With HSE06, we obtain for a neutral Cl vacancy in Rb2ZnNiCl6 (P-3) (30-atom cell) (remark: doubtful) a calculated widest DOS gap near the Fermi level EF of 1.401 eV.
With r²SCAN+rVV10, we obtain for WMoSTe3 (No. 156) a calculated widest DOS gap near the Fermi level EF of 0.253 eV and a calculated occupied-unoccupied gap of 0.253 eV.
Calculations on In2GaAlS6 (No. 146) with PBE0 (remark: doubtful) yield a calculated widest DOS gap near the Fermi level EF of 2.889 eV and a calculated occupied-unoccupied gap of 2.889 eV.
Calculations on a neutral Li interstitial in AlF3 (Pm-3m) (32-atom cell) with revPBE yield a calculated widest DOS gap near the Fermi level EF of 7.741 eV and a calculated occupied-unoccupied gap of 0.000 eV. Measurements on undoped AlF3 (R-3c) find a band gap of 11.0 eV (approximate value).
With PBE, we obtain for aluminum at the germanium position (AlGe) in MgGeN2 (No. 156) (site fraction 1/9) a calculated widest DOS gap near the Fermi level EF of 0.224 eV and a calculated occupied-unoccupied gap of 0.000 eV. Measurements on MgGeN2 (Pna21) find a band gap of 4.28 eV (film, optical transmittance).
Calculations on iodine at the selenium position (ISe) (2-fold site) in Sb2Se3 (No. 62) (site fraction 1/24) with r²SCAN+rVV10 yield a calculated widest DOS gap near the Fermi level EF of 0.957 eV and a calculated occupied-unoccupied gap of 0.000 eV. Measurements on undoped Sb2Se3 (orthorhombic, Pnma) find a band gap of 1.2 eV.
With r²SCAN, we obtain for ordered Si0.5Ge0.5 (No. 160) a calculated widest DOS gap near the Fermi level EF of 0.681 eV and a calculated occupied-unoccupied gap of 0.681 eV. When Si0.5Ge0.5 (alloy, amorphous) is measured, the optical gap is 1.45 eV (film, hydrogenated a-Si,Ge:H, about 50 at.% Ge, glow discharge, Tauc plot).
With HSE06, we obtain for an ultrathin sheet of InS a calculated widest DOS gap near the Fermi level EF of 2.869 eV and a calculated occupied-unoccupied gap of 2.869 eV.
With HSEsol, we obtain for a neutral germanium vacancy defect (VGe) in β-Ge3N4 (No. 176) (42-atom simulation cell) (remark: doubtful) a calculated widest DOS gap near the Fermi level EF of 1.576 eV.
With HSE06, we obtain for germanium at the bismuth position (GeBi) (site 1 of 2) in ScBi2AlO6 (No. 146) (site fraction 1/6) (remark: doubtful) a calculated widest DOS gap near the Fermi level EF of 1.372 eV.
Calculations on nitrogen at the oxygen position (NO) (3-fold site) in MgZnGe2O6 (No. 146) (site fraction 1/24) with r²SCAN0 yield a calculated widest DOS gap near the Fermi level EF of 4.407 eV, a calculated occupied-unoccupied gap of 4.407 eV, a total spin magnetic moment of the cell of 1 Bohr magnetons and a maximum local spin moment of 0.637 Bohr magnetons.
With LAK, we obtain for selenium at the fluorine position (SeF) in rutile MnF2 (No. 136) (site fraction 1/16) (remark: doubtful) a calculated widest DOS gap near the Fermi level EF of 2.191 eV. Measurements on undoped MnF2 (rutile, P42/mnm) find a band gap of 9.0 eV.